DFT results

DFT (r2SCAN) run on Ba2Pt2GaSn3 [Cm] finished: volume = 26.6 Å³/atom
r²SCAN+U run on CuGa2O(SeO3)3 [Pmna] finished: volume = 13.2 Å³/atom [observed: volume 13.09 Å³/atom (173 K, diffraction)]
DFT (r2SCAN) run on CeOsGeH2 [Cmcm] finished: volume = 12.9 Å³/atom
r²SCAN+rVV10 run on Cs2CaTe2 [Ibam] finished: volume = 49.1 Å³/atom
r²SCAN+rVV10 run on Bi3GaSe6 [Cmc21] finished: volume = 27.7 Å³/atom
DFT (r2SCAN) run on La3CuGe3 [Imm2] finished: volume = 25.0 Å³/atom
DFT (r2SCAN) run on YAu2In4 [P21/m] finished: volume = 22.7 Å³/atom
DFT (r2SCAN) run on Ba2Mg(BO3)2 [R-3m] finished: volume = 12.4 Å³/atom [observed: volume 12.38 Å³/atom (diffraction)]
r²SCAN+rVV10 run on C7H14Cl2O3 [Pmn21] finished: volume = 9.6 Å³/atom
DFT (r2SCAN) run on MgMoRh6 [P4/mmm] finished: volume = 14.1 Å³/atom
DFT (r2SCAN) run on LaTi2Ga4 [I4/mmm] finished: volume = 18.8 Å³/atom
DFT (r2SCAN) run on Ni5Pt6Al [C2/m] finished: volume = 13.3 Å³/atom
DFT (r2SCAN) run on SrAgIn6 [P4/mmm] finished: volume = 27.2 Å³/atom
DFT (r2SCAN) run on NaNp5S8 [I-4] finished: volume = 22.1 Å³/atom
r²SCAN+rVV10 run on CsHoS2 [P63/mmc] finished: volume = 28.1 Å³/atom
r²SCAN+rVV10 run on BiSb3Te3S3 [Cm] finished: volume = 29.8 Å³/atom
DFT (r2SCAN) run on IrAl4Ge [I41/amd] finished: volume = 17.6 Å³/atom
r²SCAN+rVV10 run on TlBeCl3 [C2/m] finished: volume = 24.0 Å³/atom
DFT (r2SCAN) run on CaAu3Sn3 [P21/m] finished: volume = 23.7 Å³/atom
DFT (r2SCAN) run on Ni4GeSi3 [Pm] finished: volume = 12.2 Å³/atom
r²SCAN+rVV10 run on C15H10Cl2N4O2 [P-1] finished: volume = 10.8 Å³/atom
DFT (r2SCAN) run on CrMnFe2 [P4mm] finished: volume = 12.4 Å³/atom
r²SCAN+U run on Rb2PuO2Br4 [C2/m] finished: volume = 31.6 Å³/atom
r²SCAN+rVV10 run on C22H18CoN2O10 [P-1] finished: volume = 8.9 Å³/atom